DFT results

PBEsol predicts that cubic Cs$_2$TiCl$_6$ (cesium hexachlorotitanate) in #225 has a mean electron mass of 2.54 m_e.

r2SCAN gives tetragonal ordered ZnSe$_{0.25}$Te$_{0.75}$ in #121 a hole mass (harmonic mean over directions) of 0.239 m_e.

PBE+D3(BJ) predicts that rhombohedral WSeTe in #160 has an energy of formation of -0.29 eV/atom.

PBEsol predicts that rhombohedral MnCo$_3$Ni in #160 (at 6 GPa) has a change in volume of -2.333 %.

PBEsol predicts that rhombohedral Na$_2$HfMoO$_6$ in #146 (+1% uniaxial strain along [1-100]) (remark: doubtful) has a mean electron mass of 0.60 m_e.

PBE gives orthorhombic Ba$_4$BiSb in #65 a density of states within about 0.4 eV of the Fermi level of 0.615 states/eV per atom and an energy relative to the I4mm order of 0.303 meV/atom.

r2SCAN gives tetragonal CO$_2$ (carbon dioxide) in #136 a volume of 9.1 Å³/atom. In the lab, CO2 (Pa-3) shows a volume of 14.82 Å³/atom (150 K, diffraction).

TPSS predicts that rhombohedral CuPF$_4$ in #166 has an energy of formation of -1.24 eV/atom.